First-principles data

tetragonal PbTiO$_3$ [P4mm], shear strain of +1.5% between the [001] and [100] directions by HSE06 hybrid DFT -> theoretical minimum direct band gap 4.006 eV
AuAlS$_2$ [Pccm] by DD-PBE0 -> theoretical minimum direct band gap 2.675 eV
Na2LaTlI6 [R3], at 1 GPa by HSE06 hybrid DFT -> theoretical minimum direct band gap 3.937 eV
ordered Mg$_{0.5}$Hg$_{0.5}$S [P3m1], uniaxial [1$\bar{1}$00] strain of +1.5% by DD-RSH-CAM -> theoretical minimum direct band gap 1.998 eV
KAg$_2$PO$_3$S [Cm], at the lattice parameters of KNa$_2$PO$_3$S by r2SCAN meta-GGA -> theoretical minimum direct band gap 2.611 eV
ordered Hf$_{0.5}$Zr$_{0.5}$S$_2$ [P2/m], biaxially strained by -1.6% in the (001) plane by vdW-DF-C09 -> theoretical minimum direct band gap 0.895 eV
PbGeP$_2$ [I$\bar{4}$2d] by HISS -> theoretical minimum direct band gap 0.595 eV
rock-salt CdS [Fm-3m], +1% uniaxial strain along [110], other dimensions held by HSE06 hybrid DFT -> theoretical minimum direct band gap 2.623 eV [measured: unstrained CdS (P63mc): band gap = 2.42 eV (bulk)]
InO [Immm] by HSE06 hybrid DFT -> theoretical minimum direct band gap 1.617 eV
CaInLiS3 [C2/m] by WC -> theoretical minimum direct band gap 1.542 eV
ordered Al$_{1.5}$Ga$_{0.5}$CO [Fmm2], uniaxial [010] strain of -0.8% by HSE06 hybrid DFT -> theoretical minimum direct band gap 2.291 eV, energy difference ΔE with respect to the unstrained lattice 0.544 meV/atom, uniaxial tensile stress (negative in compression) -1.912 GPa
CdHgS2 [Pmc21] by r2SCANh -> theoretical minimum direct band gap 1.249 eV
Al3GaSb2Bi2 [Fmm2], -2% uniaxial strain along [010] by HLE16 (remark: doubtful: the gap is so narrow that the bands may be crossed or inverted) -> theoretical minimum direct band gap 0.046 eV
RbAgSnCl6 [P312] by PBEsol+SOC -> theoretical minimum direct band gap 1.925 eV
In$_2$O$_3$ [Pbcn], biaxially strained by +1.5% in the (010) plane by DFT (PBEsol) -> theoretical minimum direct band gap 0.862 eV [measured: unstrained In2O3 (Ia-3): band gap = 2.95 eV (ceramic, diffuse reflectance)]
KGaSe$_2$ [I4/mcm], at the lattice parameters of KGaPo$_2$ by HISS -> theoretical minimum direct band gap 2.606 eV
Al$_5$As$_2$Bi$_3$ [R3m], at the lattice parameters of Al$_5$As$_2$Sb$_3$ by GW (G0W0@HSE06) -> theoretical minimum direct band gap 0.885 eV
NaC$_2$O$_2$ [C2/m] by DD-PBE0 -> theoretical minimum direct band gap 5.933 eV
Ba$_4$AsSe$_2$Br [P2/m] by DSH -> theoretical minimum direct band gap 1.565 eV
Sn$_2$Nb$_2$O$_7$ [C2/m] by HSE06 hybrid DFT -> theoretical minimum direct band gap 3.029 eV
ordered Al$_{0.6}$Ga$_{0.4}$Sb$_{0.4}$As$_{0.6}$ [Cm], biaxially strained by -0.5% in the (001) plane by HSE06 hybrid DFT -> theoretical minimum direct band gap 1.721 eV, energy difference ΔE with respect to the unstrained lattice 0.500 meV/atom, mean biaxial stress (tension positive) -0.635 GPa
MgBiO$_3$ [R$\bar{3}$], biaxially strained by -2% in the (10$\bar{1}$0) plane by HISS -> theoretical minimum direct band gap 3.345 eV, energy difference ΔE with respect to the unstrained lattice 9.161 meV/atom, mean biaxial stress (tension positive) -5.687 GPa
ZnAlAsSe [R3m] by evGW0@PBEsol -> theoretical minimum direct band gap 2.537 eV
ordered GaP$_{0.2}$As$_{0.2}$Sb$_{0.6}$ [R3m] by r2SCAN0+SOC -> theoretical minimum direct band gap 0.667 eV